compound & symmetry & system & functional & theoretical E_g^dir [eV] & experiment \\
\hline
ordered GaTe0.75Se0.25 & P3m1 & uniaxial ε_[0001] = +3%, ε_⊥ = 0 & PBE+D3(BJ) & 0.464 & - \\
ordered W0.5Mo0.5SSe & P-6m2 & (0001) biaxial strain, ε = -1% & r2SCAN+D3(BJ)-ATM & 1.293 & W0.5Mo0.5SSe (alloy, P63/mmc): optical gap = 1.74 eV (nanostructure, UV-Vis absorbance) \\
AlBN2 & P-4m2 & (110) biaxial strain, ε = +2% & RPBE+D3 & 3.136 & - \\
SnWO5 & Pm & - & HSE06@PBE & 2.671 & - \\